aluminium arsenide / r²SCAN / volume per atom: 22.9 Å³/atom; vs expt.: volume 22.67 Å³/atom (diffraction)
Li2PtGa [F-43m] / PBEsol / volume per atom: 13.4 Å³/atom; vs expt.: volume 13.97 Å³/atom (diffraction)